Simulation summary

[BEEF-vdW] Sn4Zn3CuBa2 in C222: D(E) averaged from about 0.4 eV below to about 0.4 eV above EF = 0.333 states/eV per atom
[r2SCAN] L12 MnPt3 in Pm-3m, Mg substituting for Mn, 1 in 8: D(E) averaged from about 0.4 eV below to about 0.4 eV above EF = 0.664 states/eV per atom, spin polarization around the Fermi energy = 12.40 %, total magnetic moment per cell = 30.4 μB, maximum local spin moment = 3.991 μB
[TM] HRhS2 in Pmn2_1, two-dimensional crystal, N = 3 layers: E_vac − E_CBM = 4.73 eV
[mBJ] wolframite-type gallium tantalate, Zr(Ga) center, Zr doping level: 25%: calculated largest energy gap near the Fermi level = 4.640 eV, calculated electronic gap between occupied and empty levels = 0.000 eV [observed: undoped GaTaO4 (P2/c): band gap = 4.61 eV (powder, diffuse reflectance)]
[HISS] Zn3PtRhIrY3 in P3, Co(Rh) center, 1 out of 6: D(E) averaged from about 0.4 eV below to about 0.4 eV above EF = 0.439 states/eV per atom
[PBEsol] Ga2SbS4 in I4/m, Ge(Sb) center, 1 out of 4 (remark: doubtful: the average over energy may be far from the value at the Fermi level itself, and can even change the other way): D(E) averaged from about 0.4 eV below to about 0.4 eV above EF = 0.310 states/eV per atom
[PBEsol] B2 MnNi in Pm-3m, Pb(Ni) center, 1 out of 16: D(E) averaged from about 0.4 eV below to about 0.4 eV above EF = 0.831 states/eV per atom, spin polarization around the Fermi energy = -44.12 %, maximum local spin moment = 3.421 μB
[LDA] Ga2In2NSb3 in C2, C(N) center, 1 out of 4: calculated electronic gap between occupied and empty levels = 0.000 eV